Computed values

Q: What does PBEsol give for Cs2TiF6 (cesium titanium fluoride) (#164) (under biaxial strain of +1.5% in the (0001) plane, other dimensions fixed) (remark: without LO-TO splitting)?
A: The highest phonon wavenumber at q = 0 (without LO–TO splitting) is 573 cm^-1.

Task: estimate the PBE+D3(BJ) result for PdTeSe (#156).
Answer: enthalpy of formation -0.33 eV atom⁻¹

Task: estimate the PW91 result for ordered Ga0.5Al0.5N (#160) (+3% biaxial strain parallel to (0001)).
Answer: m_e* 0.19 m0

Task: estimate the PET-OMAD-S+D3(BJ) (machine-learned potential) result for B1 LiBr.
Answer: atomic volume 18.7 Å³ per atom
Measurements on it find a volume of 20.81 Å³/atom (diffraction).

Task: estimate the PBE result for Ba2ZrSnO6 (P4/mmm) (remark: doubtful: it includes the strain energy of another functional's geometry).
Answer: enthalpy of formation -2.67 eV atom⁻¹

Q: What does PBE+D3(BJ) give for HfZr2S5Se (P3m1) (+4.5% shear strain between [1-100] and [11-20])?
A: The average nearest-neighbour interatomic distance is 2.547 Å, the minimum first-shell coordination distance d_min of Hf is 2.526 Å and the first-shell Hf bond distance (max.) is 2.566 Å.

Task: estimate the r2SCAN result for Pt4GeV (#187) (-2.4% biaxial strain parallel to (0001)).
Answer: spin polarization P close to the Fermi level 53.28 %, maximum atom-resolved spin moment 1.515 μB, strain-induced change in total energy 23.12 meV per atom and mean in-plane normal stress in the tension-positive convention -10.09 GPa

Task: estimate the MACE-MPA-0 (machine-learned potential) result for Hf2NbCr2N5 (hafnium niobium chromium nitride) (#160) (-1% biaxial strain parallel to (0001)).
Answer: strain-induced change in total energy 2.616 meV per atom and mean in-plane normal stress in the tension-positive convention -4.058 GPa